Calculated properties

1. 21R-carborundum in R3m, #160, under uniaxial strain of -0.5% in the [0001] direction: MACE-MPA-0 (machine-learned potential) mean atomic volume 11 A^3/atom; vs measured: unstrained SiC (P3m1): volume = 10.33 Å³/atom (diffraction)
2. Hf4N4SO in Cm: SCAN directionally averaged hole effective mass (harmonic mean) 2.815 m0
3. Na<sub>2</sub>PF in P3, #143, under uniaxial strain of -1.5% in the [0001] direction: DFT-PBEsol density of states N(E) averaged over approximately E<sub>F</sub> ± 0.4 eV 0.394 states/eV per atom, strain energy E<sub>s</sub> 0.560 meV per atom, σ (uniaxial, tension positive) -0.573 GPa
4. GeO (germanium(II) oxide) in R-3m, #166, lattice fixed to that of NiO: DFT-HSE06 calculated E<sub>gap</sub> 0.0 eV